C6H8N8S8 [C2/m], at 3 GPa / rVV10 / mean atomic volume 12.1 Å³ per atom
SrBi2O4 [C2/m], -3% biaxial strain in the (100) plane, other dimensions held / rev-vdW-DF2 / effective mass of electrons 0.51 mₑ
AsCa2PPbSn [P4mm], (001) plane strained biaxially by +3% / DFT-r2SCAN / mean atomic volume 28.6 Å³ per atom
Al5GaInSb7 [R3m] / DFT (LDA) / calculated smallest direct gap 0.193 eV
Be2SnGeBi4 [I-4] / DFT-r2SCAN / formation energy per atom 0.20 eV per atom
B2Ba2CaO6 [R-3m] / MACE-MPA-0+D3(BJ) (machine-learned potential) (remark: without LO-TO splitting) / highest phonon wavenumber at q = 0 (without LO–TO splitting) 1177 cm^-1
IrTa [Pm-3m] / rSCAN / density of states within about 0.2 eV of the Fermi energy 1.267 states/eV per atom / average Fermi velocity 4.979 10⁵ m/s
NbPd2Al [P4/mmm] / PET-OMat-S (machine-learned potential) / mean atomic volume 15.4 Å³ per atom
AgAlCu2Ni12 [P-1], (010) plane strained biaxially by -1.5% / DFT-r2SCAN / distance from Ag to its farthest first-shell neighbor 2.582 Å / (010) out-of-plane strain 1.662 %
La8As4Sb3P [I4/mmm], +3% uniaxial strain along [001] / DFT-r2SCAN / mean atomic volume 32.3 Å³ per atom
MnZnSc4Se8 [F-43m] / PET-OMat-S (machine-learned potential) / Hill-averaged shear modulus GH 22.81 GPa / Young's modulus (Voigt–Reuss–Hill average) 60.74 GPa / C11 82.92 GPa / C12 48.68 GPa / C44 27.64 GPa / polycrystalline Poisson's ratio ν (Hill average) 0.332
β-Be3N2, (0001) plane strained biaxially by -1.5% / DD-r2SCANH / calculated smallest direct gap 7.110 eV; vs experimental value: Be3N2 (Ia-3): band gap 3.8 eV (film, ellipsometry)